Computed values

[r2SCAN+rVV10] As2P2S7 (30-2) surface (P21/c, No. 14): surface energy = 0.20 J/m2
[PBEsol] ScFe2 (Fd-3m): volume = 13.4 Å³/atom [experiment: volume = 14.53 Å³/atom (diffraction)]
[r2SCAN+U (on a learned potential's structures, which DFT didn't relax again where its forces were small, with any size correction from that potential's own relaxations)] NiPb2F6 (P42/ncm, No. 138), ion: F, by: vacancy, directions: 3: migration barrier for F by vacancies in all three directions = 0.83 eV
[the study of doping limits (r2SCAN+rVV10, against HSE06's band edges)] AlHg2CuTe4 (Pmn21, No. 31): n-type doping limit below the conduction-band bottom = 0.42 eV, p-type doping limit above the valence-band top = 0.03 eV
[HSE06] Nd2Bi2Ti3O12 (Aea2): volume = 12.7 Å³/atom
[r²SCAN] GeSi9 (I-4, No. 82): density = 2.65 g/cm³, energy above competing phases = 2 meV/atom, cohesive energy = 4.59 eV/atom
[r2SCAN+rVV10] Ba2SiS4 (P21/m): electrons' least distance to the next band, among the states near their edge = 0.11 eV, electron mass in the lightest direction = 0.76 mₑ, electron mass in the heaviest direction = 1.30 mₑ, distance from the electrons' edge to the other spin's = 0.00 eV, electrons' distance to the next band at their edge = 0.48 eV, holes' least distance to the next band, among the states near their edge = 0.00 eV
[HSE06] Gd3GeO5N (Cmc21): theoretical band gap = 4.10 eV
[r²SCAN] GaNdSrO4 (Pnma, No. 62): formation energy = -2.95 eV/atom
[LDA] Nb35Ca5C39 (P4/m, No. 83): bulk modulus = 286 GPa
[r²SCAN] NaScC2O6 (R-3, No. 148): formation energy = -2.25 eV/atom
[r²SCAN] SnIrCo4Sc12 (Immm, No. 71): bulk modulus = 83 GPa
[r²SCAN] La2O5 (C2/m, No. 12), non-spin-polarized: volume = 14.3 Å³/atom
[r²SCAN] Pt2Pd3Ni (P4/mmm, No. 123), interstitial H: binding energy of one added H atom = 0.07 eV, volume that one added H atom takes up = 3.6 Å³, change of the cell's net moment with one H atom added = -1 μB, net moment lost on adding one H atom = 1.00 μB
[r²SCAN] Rh3CsO6 (C2/m, No. 12): formation energy = -1.10 eV/atom
[GW (G0W0@r2SCAN)] Cu16GeB16Se15S16 (P1, No. 1), start: r²SCAN: theoretical band gap = 0.77 eV
[r²SCAN] SnPbNb2Ta6B8 (Imm2, No. 44): theoretical band gap = 0.00 eV
[r²SCAN] Pt6NiSc (Fm-3m, No. 225): volume = 15.1 Å³/atom
[r²SCAN] W2VNi3O12 (P2/c, No. 13) (remark: the magnetic order is undecided): largest atomic moment = 1.76 μB, magnetisation = 0.06 T, lead of parallel spins over the best other order = -20 meV per magnetic atom
[HSE06+TS (on r2SCAN+U+rVV10's structures)] Mn3(SeO3)4 (P-1), scheme: MBD-FI, parts: layers: exfoliation energy in HSE06+TS = 21.4 meV/Å²
[HSE06] ZnGa2GeP4 (I-42m): formation energy = -0.40 eV/atom
[r²SCAN] Th2GeAs (10-14) surface (R-3m, No. 166): work function = 3.25 eV
[HSE06] magnesium sesquicarbide (C2/m, No. 12): theoretical least direct gap = 3.10 eV
[r²SCAN] Pt50LaBa (R-3, No. 148): shear modulus = 41 GPa, Young's modulus = 115 GPa
[r²SCAN] Pt15Mo4Ti13N6 (110) surface (Pm-3m, No. 221): surface energy = 2.20 J/m2
[r2SCAN+rVV10] luzonite-type GaIn3As4 (P-43m, No. 215): bulk modulus = 63 GPa
[r²SCAN] Sn3Mg2Ba3 (Cmcm, No. 63): shear modulus = 20 GPa, Young's modulus = 50 GPa
[r2SCAN+rVV10] α-PbO2-type germanium dioxide: formation energy = -1.87 eV/atom [experiment: GeO2 (phase not stated): formation enthalpy = -538 kJ/mol (298 K)]
[r²SCAN] Ru6V3Ta (P21/m, No. 11): volume = 13.9 Å³/atom
[r²SCAN] BeAl2C2 (P-4m2): formation energy = -0.11 eV/atom
[r2SCAN+rVV10] Cu3PTe4 (I-42m): theoretical band gap = 0.00 eV
[r²SCAN] AlMgF5 (100) surface (C2/c, No. 15): adsorption energy of CO by the try's functional = -0.34 eV